Relaxed structures from a DFT study of Se on O's site in MoO3 (Pnma)

They can include metastable forms and reference structures, such as a clean host or a free molecule. Learned potentials proposed many of the starting structures, and made any amorphous part.

A periodic cell (Mo64O191Se, charge +3, atomic moments summing to 0.9 μB), relaxed in r2SCAN+rVV10:
256
Lattice="0 0 -15.6142 13.7642 0 -7.8071 0 -14.7136 -7.8071" pbc="T T T"
Mo 12.314 -11.955 -27.642
O 10.658 -11.964 -27.456
O 8.134 -13.792 -27.373
O 12.877 -13.794 -27.357
O 12.852 -10.127 -27.348
Mo 8.375 -13.792 -25.662
Mo 8.391 -10.045 -25.655
O 10.029 -13.794 -25.503
O 12.542 -11.965 -25.464
O 10.044 -10.069 -25.536
O 12.539 -8.294 -25.457
O 7.771 -11.922 -25.385
O 6.153 -13.791 -25.337
Mo 5.669 -11.922 -25.074
Mo 12.313 -11.959 -23.739
Mo 12.311 -8.296 -23.733
Mo 12.272 -4.651 -23.73
Se 3.625 -13.794 -23.641
O 10.653 -11.944 -23.577
O 10.652 -8.281 -23.569
O 10.615 -4.653 -23.568
O 8.18 -13.795 -23.494
O 8.126 -10.113 -23.506
O 8.083 -6.422 -23.494
O 12.843 -13.794 -23.427
O 5.898 -11.915 -23.381
O 12.853 -10.127 -23.423
O 12.843 -6.462 -23.419
O 12.765 -2.8 -23.413
Mo 1.065 -13.794 -23.186
Mo 8.383 -13.793 -21.758
Mo 8.353 -10.082 -21.768
Mo 8.313 -6.415 -21.767
Mo 8.301 -2.746 -21.763
O 10.035 -13.795 -21.577
O 12.518 -11.96 -21.552
O 10.005 -10.083 -21.608
O 12.534 -8.285 -21.552
O 9.966 -6.422 -21.604
O 12.528 -4.615 -21.558
O 9.955 -2.76 -21.596
O 12.509 -0.904 -21.571
O 1.385 -13.795 -21.514
O 6.112 -13.792 -21.46
O 3.93 -12.099 -21.55
O 7.82 -11.945 -21.455
O 7.791 -8.268 -21.467
O 5.932 -6.436 -21.457
O 7.762 -4.586 -21.453
O 1.23 -10.114 -21.398
O 5.995 -10.125 -21.448
O 3.776 -8.305 -21.336
Mo 5.559 -11.957 -21.122
Mo 5.427 -8.276 -21.146
Mo 12.288 -11.952 -19.831
Mo 12.309 -8.274 -19.828
Mo 12.32 -4.603 -19.831
Mo 12.314 -0.92 -19.835
O 10.63 -11.942 -19.667
O 10.652 -8.264 -19.664
O 10.663 -4.61 -19.66
O 8.131 -13.792 -19.589
O 0.909 -11.978 -19.552
O 8.108 -10.117 -19.596
O 8.076 -6.441 -19.582
O 8.106 -2.775 -19.558
O 10.658 -0.91 -19.647
O 12.816 -13.794 -19.505
O 12.831 -10.115 -19.518
O 0.918 -8.289 -19.515
O 12.857 -6.435 -19.52
O 12.851 -2.749 -19.541
O 3.102 -13.795 -19.386
O 5.583 -11.974 -19.405
O 3.109 -10.171 -19.404
O 5.635 -8.29 -19.421
O 3.103 -6.459 -19.376
O 5.643 -4.607 -19.402
Mo 1.446 -13.794 -19.182
Mo 1.451 -10.131 -19.223
Mo 1.444 -6.448 -19.207
Mo 8.332 -13.793 -17.859
Mo 8.322 -10.128 -17.866
Mo 8.32 -6.47 -17.859
Mo 8.392 -2.829 -17.847
O 9.984 -13.794 -17.675
O 9.975 -10.112 -17.693
O 9.974 -6.448 -17.713
O 10.046 -2.808 -17.73
O 12.543 -0.911 -17.657
O 7.776 -11.96 -17.562
O 12.467 -11.939 -17.633
O 7.774 -8.293 -17.552
O 12.513 -8.254 -17.644
O 12.539 -4.582 -17.65
O 5.851 -2.742 -17.57
O 7.768 -0.951 -17.581
O 1.244 -13.794 -17.466
O 5.957 -13.794 -17.53
O 1.235 -10.144 -17.499
O 5.947 -10.142 -17.547
O 5.934 -6.468 -17.537
O 1.224 -6.447 -17.482
O 7.78 -4.607 -17.545
O 1.146 -2.774 -17.486
O 3.764 -11.979 -17.366
O 3.752 -8.318 -17.409
O 3.742 -4.665 -17.396
Mo 5.397 -4.672 -17.254
Mo 5.673 -0.953 -17.268
Mo 5.417 -11.97 -17.194
Mo 5.404 -8.324 -17.231
O 3.872 -0.383 -17.068
Mo 12.239 -11.873 -15.916
Mo 12.273 -8.224 -15.922
Mo 12.312 -4.58 -15.926
Mo 12.313 -0.917 -15.932
O 10.616 -8.22 -15.76
O 10.653 -4.594 -15.761
O 10.653 -0.932 -15.772
O 8.069 -13.794 -15.683
O 10.585 -11.928 -15.735
O 8.077 -10.135 -15.678
O 8.082 -6.451 -15.687
O 8.124 -2.755 -15.7
O 12.836 -13.794 -15.634
O 0.902 -11.962 -15.603
O 12.765 -10.075 -15.605
O 0.911 -8.291 -15.612
O 12.844 -6.414 -15.612
O 0.898 -4.613 -15.617
O 12.853 -2.748 -15.615
O 0.798 -0.988 -15.646
O 5.902 -0.956 -15.575
O 5.644 -11.963 -15.469
O 3.1 -10.125 -15.466
O 5.623 -8.311 -15.505
O 3.102 -6.459 -15.454
O 5.655 -4.581 -15.538
O 3.072 -2.707 -15.536
O 3.09 -13.793 -15.422
Mo 1.43 -13.794 -15.287
Mo 1.442 -10.122 -15.297
Mo 1.443 -6.45 -15.303
Mo 1.416 -2.781 -15.321
Mo 8.304 -13.793 -13.962
Mo 8.301 -10.127 -13.955
Mo 8.313 -6.458 -13.96
Mo 8.351 -2.789 -13.962
O 9.96 -13.794 -13.807
O 12.511 -11.972 -13.763
O 9.955 -10.112 -13.789
O 12.529 -8.261 -13.751
O 9.966 -6.452 -13.798
O 10.003 -2.787 -13.802
O 3.932 -0.766 -13.755
O 7.791 -4.603 -13.662
O 12.535 -4.592 -13.744
O 12.518 -0.916 -13.746
O 1.177 -13.794 -13.562
O 5.928 -13.793 -13.601
O 7.76 -11.963 -13.613
O 1.232 -10.127 -13.568
O 5.935 -10.132 -13.595
O 7.762 -8.286 -13.646
O 1.214 -6.441 -13.58
O 5.93 -6.436 -13.649
O 1.23 -2.759 -13.59
O 5.992 -2.747 -13.641
O 7.815 -0.927 -13.645
O 3.74 -11.947 -13.518
O 3.753 -8.298 -13.478
O 3.775 -4.564 -13.529
Mo 5.387 -11.956 -13.318
Mo 5.407 -8.276 -13.326
Mo 5.426 -4.596 -13.338
Mo 5.559 -0.914 -13.316
Mo 12.321 -8.272 -12.024
Mo 12.309 -4.601 -12.021
Mo 12.288 -0.923 -12.024
O 10.664 -8.265 -11.852
O 10.652 -4.611 -11.859
O 10.63 -0.934 -11.859
O 8.106 -10.099 -11.752
O 8.075 -6.429 -11.776
O 8.106 -2.757 -11.79
O 0.873 -11.959 -11.694
O 0.922 -8.276 -11.707
O 12.858 -6.44 -11.713
O 0.918 -4.585 -11.707
O 12.831 -2.76 -11.711
O 0.907 -0.897 -11.744
O 3.06 -13.795 -11.606
O 5.529 -11.988 -11.552
O 5.642 -8.267 -11.596
O 3.102 -6.416 -11.57
O 5.634 -4.582 -11.614
O 3.108 -2.703 -11.595
O 5.574 -0.897 -11.599
O 3.093 -10.182 -11.477
Mo 1.403 -13.794 -11.434
Mo 1.425 -10.114 -11.393
Mo 1.444 -6.427 -11.4
Mo 1.45 -2.744 -11.415
Mo 8.32 -6.403 -10.053
Mo 8.321 -2.746 -10.06
O 9.973 -6.426 -9.907
O 9.974 -2.763 -9.888
O 5.859 -10.131 -9.765
O 12.511 -4.622 -9.837
O 7.775 -0.913 -9.757
O 12.469 -0.937 -9.826
O 1.22 -13.794 -9.676
O 1.146 -10.1 -9.679
O 7.781 -8.265 -9.739
O 1.224 -6.427 -9.675
O 5.934 -6.407 -9.728
O 7.773 -4.58 -9.745
O 1.234 -2.731 -9.69
O 5.946 -2.731 -9.74
O 3.744 -8.21 -9.588
O 3.752 -4.557 -9.603
O 3.764 -0.895 -9.555
Mo 5.398 -8.204 -9.446
Mo 5.404 -4.551 -9.424
Mo 5.417 -0.904 -9.386
O 3.87 -12.487 -9.263
Mo 12.24 -1.002 -8.109
O 8.077 -2.736 -7.872
O 10.585 -0.946 -7.932
O 0.799 -11.887 -7.838
O 0.899 -8.261 -7.809
O 0.91 -4.584 -7.804
O 0.902 -0.913 -7.795
O 3.073 -10.167 -7.729
O 5.657 -8.293 -7.73
O 5.622 -4.561 -7.698
O 3.1 -2.751 -7.658
O 5.646 -0.911 -7.661
O 3.103 -6.413 -7.646
Mo 1.417 -10.094 -7.514
Mo 1.443 -6.424 -7.495
Mo 1.442 -2.753 -7.489
O 1.215 -6.433 -5.772
O 1.232 -2.748 -5.76
O 5.936 -2.741 -5.786
O 7.76 -0.91 -5.804
O 3.754 -4.578 -5.669
O 3.741 -0.929 -5.712
Mo 5.408 -4.597 -5.518
Mo 5.388 -0.916 -5.51
O 0.923 -4.598 -3.898
O 0.872 -0.916 -3.888
O 3.093 -2.691 -3.669
O 5.528 -0.883 -3.744
Mo 1.425 -2.761 -3.585

A periodic cell (Mo32O95Se, charge +3, atomic moments summing to 0.8 μB), relaxed in r2SCAN+rVV10 with forces of up to 0.17 eV/Å left:
128
Lattice="0 7.3568 -7.8071 0 -7.3568 -7.8071 -13.7642 0 0" pbc="T T T"
Mo -5.425 0.964 -13.97
O -9.923 -0.401 -13.939
O -3.769 0.875 -13.79
O -1.256 -0.929 -13.743
O -7.669 0.96 -13.684
O -6.109 -0.932 -13.625
O -12.601 0.858 -13.577
Mo -8.134 -0.91 -13.419
Mo -1.455 -0.944 -11.999
Mo -1.459 2.747 -12.001
O -5.691 -2.744 -11.813
O -3.106 -0.934 -11.83
O -5.663 0.919 -11.796
O -3.11 2.739 -11.84
O -0.923 -2.78 -11.685
O -8.303 -0.871 -11.733
O -0.903 0.9 -11.705
O -12.856 2.731 -11.683
O -10.676 -2.736 -11.574
O -12.87 -0.934 -11.647
O -10.705 0.891 -11.555
O -8.113 2.748 -11.617
Mo -12.329 -2.774 -11.354
Mo -12.353 0.902 -11.302
Mo -5.433 -2.747 -10.081
Mo -5.435 0.915 -10.067
Mo -5.405 4.57 -10.08
O -3.778 -2.726 -9.939
O -3.781 0.895 -9.905
O -3.751 4.554 -9.906
O -5.948 -4.582 -9.77
O -1.283 -4.595 -9.767
O -7.832 -2.737 -9.804
O -6.015 -0.919 -9.786
O -1.223 -0.934 -9.81
O -7.819 0.907 -9.751
O -1.24 2.712 -9.815
O -7.791 4.567 -9.789
O -5.963 2.747 -9.74
O -12.524 -2.803 -9.624
O -9.996 -0.915 -9.577
O -12.527 0.915 -9.586
O -9.993 2.739 -9.575
O -12.554 4.563 -9.626
O -9.953 -4.708 -9.513
Mo -8.277 -4.594 -9.464
Mo -8.34 -0.923 -9.405
Mo -8.337 2.739 -9.427
Mo -1.589 -4.529 -8.064
Mo -1.478 -0.917 -8.091
Mo -1.499 2.693 -8.095
Mo -1.585 6.316 -8.074
O -3.133 -0.91 -7.955
O -3.154 2.69 -7.951
O -5.639 -6.462 -7.879
O -3.244 -4.538 -7.949
O -5.634 -2.72 -7.894
O -5.675 0.904 -7.88
O -5.658 4.621 -7.866
O -3.24 6.367 -7.945
O -0.992 -6.457 -7.809
O -7.972 -4.565 -7.759
O -0.952 -2.77 -7.759
O -12.837 -0.935 -7.768
O -0.914 0.892 -7.765
O -0.999 4.542 -7.77
O -12.946 6.4 -7.768
O -7.942 6.426 -7.803
O -12.825 -4.643 -7.728
O -8.111 -0.938 -7.689
O -12.847 2.732 -7.742
O -8.107 2.772 -7.699
O -10.656 -2.781 -7.614
O -10.647 0.894 -7.585
O -10.69 4.638 -7.589
Se -10.235 -6.688 -7.488
Mo -12.808 -6.466 -7.458
Mo -12.311 -2.731 -7.456
Mo -12.349 4.54 -7.452
Mo -12.302 0.899 -7.419
Mo -5.387 -2.714 -6.17
Mo -5.42 0.913 -6.159
Mo -5.414 4.552 -6.147
O -3.733 -2.712 -6.005
O -3.766 0.914 -6.013
O -3.762 4.572 -5.992
O -5.921 -4.57 -5.871
O -1.251 -4.641 -5.94
O -1.22 -0.92 -5.909
O -1.231 2.716 -5.911
O -5.993 2.77 -5.865
O -7.962 4.638 -5.869
O -9.91 -4.691 -5.787
O -7.787 -2.756 -5.848
O -5.961 -0.909 -5.834
O -7.843 0.909 -5.85
O -12.548 -2.766 -5.737
O -10.014 -0.954 -5.67
O -12.543 0.885 -5.7
O -10.046 2.709 -5.686
O -12.594 4.589 -5.735
Mo -8.357 -0.93 -5.55
Mo -8.39 2.711 -5.558
Mo -8.246 -4.573 -5.529
Mo -1.454 -0.926 -4.188
Mo -1.456 2.732 -4.189
O -5.631 -2.791 -3.996
O -3.109 -0.915 -4.034
O -5.641 0.948 -4.003
O -3.111 2.738 -4.032
O -0.928 -2.781 -3.885
O -12.848 -0.931 -3.817
O -8.086 -0.929 -3.829
O -0.912 0.903 -3.829
O -12.845 2.731 -3.839
O -8.124 2.774 -3.844
O -10.668 -2.789 -3.714
O -10.666 0.912 -3.725
Mo -12.325 -2.784 -3.544
Mo -12.314 0.902 -3.519
Mo -5.424 0.92 -2.279
O -3.771 0.915 -2.083
O -1.296 -0.964 -1.971
O -5.941 -0.936 -2.004
O -7.735 0.924 -1.983
O -9.924 -0.894 -1.776
O -12.465 0.907 -1.755
Mo -8.235 -0.952 -1.715

A periodic cell (Mo64O191Se, charge +3, atomic moments summing to 0.8 μB), relaxed in r2SCAN+rVV10:
256
Lattice="0 0 -15.6142 13.7642 0 -7.8071 0 -14.7136 -7.8071" pbc="T T T"
Mo 12.292 -11.949 -27.636
O 10.639 -11.946 -27.468
O 8.145 -13.783 -27.421
O 12.833 -13.795 -27.344
O 12.835 -10.128 -27.346
Mo 8.368 -13.787 -25.7
Mo 8.348 -10.097 -25.687
O 10.024 -13.788 -25.523
O 12.517 -11.967 -25.462
O 10.004 -10.088 -25.536
O 12.538 -8.302 -25.456
O 6.053 -13.791 -25.388
O 7.838 -11.944 -25.378
Mo 5.508 -11.946 -25.072
Mo 12.305 -11.967 -23.732
Mo 12.306 -8.31 -23.73
Mo 12.268 -4.667 -23.721
O 10.65 -8.284 -23.572
O 10.612 -4.658 -23.581
O 8.16 -13.807 -23.491
O 10.65 -11.959 -23.55
O 8.142 -10.083 -23.501
O 8.096 -6.415 -23.512
O 12.845 -13.796 -23.412
O 5.805 -11.936 -23.358
O 12.848 -10.138 -23.414
O 12.842 -6.471 -23.414
O 12.77 -2.8 -23.406
Se 3.535 -14.021 -23.109
Mo 0.955 -13.801 -23.107
Mo 8.355 -13.742 -21.77
Mo 8.376 -10.055 -21.778
Mo 8.329 -6.409 -21.786
O 10.006 -13.832 -21.575
O 10.029 -10.062 -21.61
O 9.984 -6.422 -21.622
O 12.521 -4.624 -21.553
O 9.979 -2.781 -21.632
O 12.476 -0.904 -21.571
O 6.096 -13.748 -21.491
O 12.529 -11.975 -21.534
O 7.856 -11.921 -21.471
O 5.988 -10.093 -21.473
O 12.541 -8.299 -21.543
O 7.8 -8.248 -21.47
O 5.949 -6.418 -21.483
O 7.775 -4.583 -21.482
O 1.154 -13.83 -21.415
O 3.862 -12.027 -21.416
O 1.194 -10.118 -21.4
O 3.771 -8.262 -21.33
Mo 5.527 -11.903 -21.161
Mo 5.427 -8.24 -21.165
Mo 12.307 -11.963 -19.814
Mo 12.319 -8.287 -19.819
Mo 12.307 -4.615 -19.824
Mo 12.283 -0.929 -19.825
O 10.664 -8.268 -19.653
O 10.653 -4.62 -19.657
O 10.63 -0.928 -19.65
O 8.114 -13.795 -19.606
O 10.65 -11.957 -19.646
O 8.103 -10.099 -19.61
O 8.1 -6.42 -19.602
O 8.134 -2.774 -19.607
O 12.844 -13.798 -19.461
O 0.877 -11.974 -19.527
O 12.847 -10.13 -19.494
O 0.912 -8.289 -19.509
O 12.856 -6.444 -19.51
O 12.827 -2.756 -19.533
O 3.038 -13.811 -19.397
O 5.666 -11.945 -19.441
O 3.085 -10.158 -19.404
O 5.651 -8.264 -19.442
O 3.099 -6.438 -19.358
O 5.652 -4.597 -19.435
Mo 1.431 -10.129 -19.202
Mo 1.443 -6.446 -19.195
Mo 1.389 -13.797 -19.143
Mo 8.319 -13.786 -17.874
Mo 8.316 -10.101 -17.881
Mo 8.325 -6.436 -17.877
Mo 8.361 -2.776 -17.887
O 9.973 -13.803 -17.686
O 9.971 -10.083 -17.716
O 9.979 -6.441 -17.707
O 10.015 -2.785 -17.71
O 12.518 -0.911 -17.654
O 5.958 -13.8 -17.585
O 7.787 -11.952 -17.577
O 12.478 -11.946 -17.586
O 5.955 -10.121 -17.565
O 7.773 -8.271 -17.568
O 12.531 -8.27 -17.624
O 5.945 -6.434 -17.554
O 7.802 -4.599 -17.551
O 12.534 -4.584 -17.644
O 5.997 -2.771 -17.601
O 7.841 -0.925 -17.6
O 1.229 -10.148 -17.478
O 1.216 -6.453 -17.47
O 1.193 -2.757 -17.452
O 1.224 -13.79 -17.427
O 3.776 -11.968 -17.426
O 3.763 -8.3 -17.433
O 3.775 -4.584 -17.41
O 3.851 -0.87 -17.4
Mo 5.418 -8.286 -17.256
Mo 5.432 -4.609 -17.262
Mo 5.539 -0.94 -17.335
Mo 5.43 -11.956 -17.244
Mo 12.167 -11.858 -15.883
Mo 12.289 -8.224 -15.905
Mo 12.309 -4.572 -15.919
Mo 12.306 -0.913 -15.925
O 10.512 -11.86 -15.778
O 10.633 -8.234 -15.753
O 8.077 -13.8 -15.706
O 8.092 -10.11 -15.697
O 8.086 -6.436 -15.689
O 10.653 -4.581 -15.747
O 8.109 -2.732 -15.679
O 10.651 -0.922 -15.749
O 12.765 -13.796 -15.632
O 0.898 -11.969 -15.578
O 12.808 -10.102 -15.592
O 0.912 -8.306 -15.602
O 12.846 -6.413 -15.604
O 0.907 -4.624 -15.601
O 12.854 -2.743 -15.61
O 0.826 -0.938 -15.59
O 5.807 -0.927 -15.604
O 5.645 -11.969 -15.521
O 3.1 -10.146 -15.453
O 5.632 -8.284 -15.53
O 3.104 -6.475 -15.465
O 5.659 -4.565 -15.53
O 3.094 -13.794 -15.414
O 3.063 -2.71 -15.428
Mo 1.446 -10.14 -15.273
Mo 1.448 -6.481 -15.297
Mo 1.402 -2.815 -15.304
Mo 1.438 -13.795 -15.242
Mo 8.328 -13.792 -13.983
Mo 8.317 -10.115 -13.972
Mo 8.314 -6.452 -13.966
Mo 8.336 -2.792 -13.957
O 3.837 -0.393 -13.943
O 9.989 -13.789 -13.848
O 12.496 -11.982 -13.773
O 9.974 -10.096 -13.804
O 9.969 -6.431 -13.804
O 9.987 -2.752 -13.796
O 5.966 -13.795 -13.652
O 7.791 -11.956 -13.669
O 5.955 -10.125 -13.659
O 7.775 -8.273 -13.663
O 12.538 -8.266 -13.743
O 5.925 -6.444 -13.671
O 7.764 -4.581 -13.674
O 12.546 -4.581 -13.737
O 5.831 -2.711 -13.684
O 12.534 -0.908 -13.729
O 1.222 -6.46 -13.573
O 1.145 -2.754 -13.588
O 7.665 -0.919 -13.634
O 1.212 -13.799 -13.515
O 3.77 -11.962 -13.495
O 1.232 -10.139 -13.544
O 3.748 -8.316 -13.502
O 3.732 -4.642 -13.537
Mo 5.405 -8.303 -13.354
Mo 5.387 -4.643 -13.382
Mo 5.627 -0.897 -13.434
Mo 5.426 -11.961 -13.344
Mo 12.311 -8.265 -12.015
Mo 12.315 -4.592 -12.014
Mo 12.308 -0.917 -12.009
O 10.655 -8.257 -11.857
O 10.658 -4.596 -11.859
O 8.103 -10.106 -11.794
O 8.07 -6.418 -11.803
O 8.053 -2.743 -11.818
O 10.651 -0.927 -11.845
O 0.92 -8.289 -11.673
O 12.851 -6.436 -11.707
O 0.911 -4.59 -11.706
O 5.629 -4.576 -11.665
O 12.847 -2.753 -11.688
O 3.069 -2.673 -11.651
O 0.854 -0.907 -11.701
O 5.463 -0.875 -11.744
O 0.896 -11.975 -11.648
O 5.656 -11.957 -11.615
O 5.643 -8.276 -11.632
O 3.097 -6.437 -11.557
O 3.094 -13.796 -11.547
O 3.095 -10.155 -11.503
Mo 1.444 -13.799 -11.354
Mo 1.437 -10.123 -11.368
Mo 1.441 -6.433 -11.388
Mo 1.42 -2.746 -11.401
Mo 8.306 -6.429 -10.076
Mo 8.293 -2.758 -10.083
O 9.961 -6.429 -9.925
O 9.949 -2.774 -9.935
O 5.96 -10.109 -9.768
O 7.783 -8.263 -9.768
O 5.933 -6.419 -9.765
O 7.755 -4.582 -9.776
O 12.522 -4.621 -9.825
O 5.935 -2.726 -9.794
O 7.748 -0.914 -9.793
O 12.467 -0.941 -9.792
O 1.221 -6.42 -9.662
O 1.251 -2.739 -9.674
O 1.289 -13.802 -9.585
O 1.191 -10.14 -9.636
O 3.766 -8.272 -9.604
O 3.754 -4.563 -9.641
O 3.769 -0.894 -9.605
O 3.831 -12.088 -9.496
Mo 5.424 -8.261 -9.452
Mo 5.408 -4.579 -9.461
Mo 5.424 -0.907 -9.416
Mo 12.178 -1.027 -8.087
O 10.522 -1.003 -7.966
O 8.088 -2.744 -7.907
O 0.956 -11.982 -7.759
O 0.917 -8.251 -7.798
O 0.915 -4.572 -7.793
O 0.902 -0.909 -7.778
O 5.661 -8.273 -7.729
O 3.112 -6.397 -7.654
O 5.625 -4.563 -7.739
O 5.638 -0.912 -7.7
O 3.101 -10.097 -7.648
O 3.105 -2.729 -7.638
Mo 1.443 -10.048 -7.502
Mo 1.456 -6.392 -7.489
Mo 1.449 -2.736 -7.468
Mo 8.322 -2.753 -6.18
O 7.797 -0.915 -5.859
O 1.227 -6.425 -5.766
O 5.963 -2.746 -5.849
O 3.762 -4.572 -5.696
O 1.228 -2.738 -5.742
O 3.773 -0.914 -5.675
Mo 5.419 -4.58 -5.544
Mo 5.431 -0.914 -5.549
O 0.915 -4.596 -3.877
O 0.899 -0.909 -3.84
O 5.691 -0.913 -3.82
O 3.094 -2.739 -3.71
Mo 1.436 -2.764 -3.567

A periodic cell (Mo32O95Se, charge +3, atomic moments summing to 0.9 μB), relaxed in r2SCAN+rVV10 with forces of up to 0.30 eV/Å left:
128
Lattice="0 7.3568 -7.8071 0 -7.3568 -7.8071 -13.7642 0 0" pbc="T T T"
Se -10.676 0.817 -14.431
Mo -5.442 0.951 -13.941
O -1.259 -0.939 -13.773
O -10.049 -0.737 -13.829
O -3.785 0.87 -13.822
O -12.256 0.889 -13.711
O -6.121 -0.904 -13.606
O -7.883 0.947 -13.604
Mo -8.202 -0.927 -13.389
Mo -1.446 -0.939 -12.022
Mo -1.461 2.747 -12.023
O -3.111 2.698 -11.856
O -5.731 -2.75 -11.786
O -3.094 -0.893 -11.834
O -5.685 0.935 -11.786
O -0.86 0.902 -11.775
O -0.933 -2.77 -11.702
O -8.271 -0.951 -11.694
O -12.863 -0.918 -11.724
O -12.859 2.727 -11.71
O -10.665 -2.738 -11.603
O -10.678 0.909 -11.614
O -8.007 2.808 -11.582
Mo -12.32 -2.773 -11.424
Mo -12.34 0.908 -11.437
Mo -5.458 -2.755 -10.061
Mo -5.459 0.927 -10.052
Mo -5.43 4.6 -10.053
O -3.8 -2.734 -9.943
O -3.804 0.899 -9.892
O -3.775 4.564 -9.892
O -1.285 -4.63 -9.763
O -6.028 -0.916 -9.774
O -1.224 -0.923 -9.832
O -7.809 0.916 -9.756
O -1.255 2.701 -9.836
O -5.985 -4.581 -9.723
O -12.54 -2.771 -9.683
O -7.845 -2.755 -9.72
O -12.529 0.89 -9.677
O -5.98 2.766 -9.719
O -12.601 4.566 -9.669
O -7.827 4.615 -9.716
O -9.984 -0.899 -9.592
O -9.975 2.736 -9.64
O -10.001 -4.724 -9.549
Mo -8.337 -4.603 -9.416
Mo -8.329 -0.912 -9.389
Mo -8.324 2.761 -9.418
Mo -12.794 -6.5 -8.081
Mo -1.603 -4.532 -8.055
Mo -1.485 -0.921 -8.111
Mo -1.503 2.698 -8.112
Mo -1.619 6.315 -8.059
O -3.14 -0.936 -7.97
O -3.156 2.721 -7.953
O -3.271 6.336 -7.955
O -3.255 -4.513 -7.947
O -5.623 -2.714 -7.867
O -5.669 0.916 -7.866
O -5.706 -6.451 -7.846
O -0.962 -6.465 -7.78
O -12.74 -4.674 -7.831
O -0.941 -2.783 -7.794
O -12.849 -0.949 -7.785
O -0.943 0.889 -7.798
O -12.88 2.718 -7.799
O -5.668 4.637 -7.848
O -0.985 4.556 -7.794
O -12.811 6.4 -7.827
O -8.123 -4.615 -7.685
O -10.649 -2.766 -7.676
O -8.108 -0.898 -7.676
Mo -12.254 0.887 -7.712
O -10.604 0.909 -7.705
O -8.13 2.754 -7.691
O -10.662 4.511 -7.676
O -8.03 6.496 -7.734
Mo -12.303 -2.744 -7.522
Mo -12.318 4.499 -7.527
Mo -5.39 -2.711 -6.145
Mo -5.404 0.935 -6.147
Mo -5.444 4.584 -6.128
O -1.249 -4.629 -5.964
O -3.735 -2.729 -5.964
O -3.748 0.941 -6.011
O -3.791 4.624 -5.953
O -5.948 -4.58 -5.857
O -1.268 -0.936 -5.919
O -12.537 0.898 -5.851
O -1.255 2.73 -5.919
O -7.88 4.622 -5.878
O -12.54 -2.806 -5.786
O -7.696 -2.703 -5.841
O -5.931 -0.888 -5.815
O -7.808 0.927 -5.814
O -5.983 2.779 -5.85
O -12.56 4.573 -5.792
O -9.978 -0.949 -5.706
O -10.021 2.715 -5.698
O -9.906 -4.314 -5.6
Mo -8.237 -4.481 -5.48
Mo -8.326 -0.894 -5.514
Mo -8.366 2.735 -5.53
Mo -1.484 -0.926 -4.194
Mo -1.473 2.741 -4.195
O -5.647 -2.767 -3.97
O -3.135 -0.892 -4.01
Mo -12.311 0.899 -4.044
O -5.629 0.962 -3.974
O -3.125 2.739 -4.021
O -0.964 -2.784 -3.896
O -12.891 -0.946 -3.897
O -0.913 0.905 -3.887
O -12.851 2.744 -3.881
O -8.125 -0.917 -3.786
O -10.668 0.877 -3.85
O -8.14 2.794 -3.812
O -10.681 -2.7 -3.697
Mo -12.336 -2.762 -3.598
Mo -5.44 0.931 -2.246
O -5.956 -0.912 -1.961
O -1.299 -0.935 -1.958
O -12.522 0.866 -1.969
O -7.776 0.937 -1.96
O -3.788 0.938 -2.029
O -9.997 -0.81 -1.695
Mo -8.327 -0.903 -1.646
